Formula & Space group & Case & experimental value & Functional & Result \\
\hline
B2 LuMg & Pm-3m & - & - & DFT (PBE) & bulk modulus B 45 GPa \\
trigonal KLiSO4 & - & - & - & DFT (r2SCAN) & net magnetization 0.00 μB per atom \\
perovskite CaTcO3 & - & - & - & DFT (PBE) & maximum local magnetic moment 1.33 μB; saturation magnetisation μ_0M_s 0.00 T; energy change from FM to the most stable non-FM ordering -245 meV per magnetic atom \\
monoclinic Li7SbSi2O10 & C2/m & - & - & hybrid DFT (HSE06) & calculated band-gap energy 5.79 eV \\
cubic Rh2NbAl & Fm-3m & - & - & DFT (PBE) & ρ 8.91 g/cc; atomisation energy per atom 6.10 eV/atom; DOS at EF 1.40 per eV per atom \\
triclinic Na4TiO4 & P-1 & - & - & DFT (r2SCAN) & E_f -2.31 eV/atom \\
tetragonal CeMn2Si2 & I4/mmm & - & - & DFT (PBE) & E_f -0.57 eV/atom \\
orthorhombic NaFeCl4 & P212121 & - & - & r²SCAN+rVV10 & net magnetization 0.00 μB per atom \\
monoclinic Hf2GeO6 & C2/c & - & - & DFT (r2SCAN) & net magnetization 0.00 μB per atom \\
K2NiMnCl6 & P4/mmm & - & - & r²SCAN+U & ρ 2.82 g/cc; formation energy with respect to competing phases 30 meV/atom \\
orthorhombic Mg2Si & Cmcm & - & Mg2Si (Fm-3m): density 1.95 g/cm³ & DFT (PBE) & ρ 2.20 g/cc; formation energy with respect to competing phases 211 meV/atom; atomisation energy per atom 2.47 eV/atom; DOS at EF 0.43 per eV per atom \\
tetragonal NaMgCoH4 & I4mm & spin polarization neglected & - & DFT (r2SCAN) & ρ 2.91 g/cc; atomisation energy per atom 2.55 eV/atom; DOS at EF 0.233 per eV per atom \\
triclinic Li11Sb2N7 & P1 & - & - & the learned potential PET-MAD, at its own relaxed structure and not DFT's & MLIP-relaxed volume 10.51 Å^3/atom; E_f (MLIP energies, MLIP-relaxed geometries) -0.424 eV/atom; energy relative to competing phases from a machine-learning potential at its own optimized geometries 81 meV/atom \\
Sr2BiScO6 & P21/c & - & - & DFT (r2SCAN) & ρ 6.31 g/cc; formation energy with respect to competing phases -57 meV/atom; atomisation energy per atom 5.37 eV/atom \\
orthorhombic Sr2C6(CO3)Cl2 & Amm2 & - & - & hybrid DFT (HSE06) & calculated band-gap energy 0.11 eV \\
orthorhombic ScNbO4 & Pnc2 & - & - & DFT (r2SCAN) & ρ 4.78 g/cc; formation energy with respect to competing phases 14 meV/atom; atomisation energy per atom 6.98 eV/atom \\
tetragonal TlLaTiO4 & P4/nmm & - & - & DFT (r2SCAN) & calculated direct gap Eg^dir 2.58 eV \\
tetragonal KNiCrF6 & P42/mmc & - & - & DFT (PBE) & calculated band-gap energy 0.82 eV \\
orthorhombic Na2CuHgF7 & Imma & - & - & DFT (r2SCAN) & net magnetization 0.00 μB per atom \\
orthorhombic CsPbSb & Imm2 & - & - & hybrid DFT (HSE06) & calculated band-gap energy 0.89 eV \\
monoclinic LiNiFeV2O8 & Cm & - & - & r²SCAN+U & atomic volume 11.2 Å^3/atom \\
tetragonal LaMnPO & P4/nmm & - & - & DFT (r2SCAN) & ρ 5.49 g/cc; atomisation energy per atom 5.58 eV/atom \\
monoclinic BaBeSi2O6 & P21/c & - & - & DFT (r2SCAN) & net magnetization 0.00 μB per atom \\
monoclinic Li2NiTcO4 & P2/c & - & - & r²SCAN+U & net magnetization 0.00 μB per atom \\
hexagonal CuH & P63mc & - & - & AFQMC on cohesion (against r²SCAN) & auxiliary-field quantum Monte Carlo correction to the cohesive energy -0.07 eV/atom \\
hexagonal WCoP2 & P63/mmc & - & - & DFT (r2SCAN) & atomic volume 13.1 Å^3/atom \\
rhombohedral NaYS2 & R-3m & - & NaYS2 (R-3m): optical gap 4.01 eV (at room temperature, from photoluminescence excitation spectra, on an Eu-doped single crystal) & HSEsol & calculated band-gap energy 3.13 eV \\
YRu2P2 & I4/mmm & - & - & DFT (r2SCAN) & net magnetization 0.00 μB per atom \\
cubic CsNiInF6 & F-43m & - & - & r²SCAN+U & net magnetization 0.00 μB per atom \\
tetragonal Rb4NbSbCl12 & P4/mmm & - & - & r²SCAN+rVV10 & atomic volume 28.4 Å^3/atom \\
tetragonal Cu2Mg3O4Cl2 & I4/mmm & - & - & DFT (r2SCAN) & atomic volume 13.5 Å^3/atom \\
tetragonal KMgN & P4/nmm & - & - & r²SCAN+rVV10 & atomic volume 15.8 Å^3/atom \\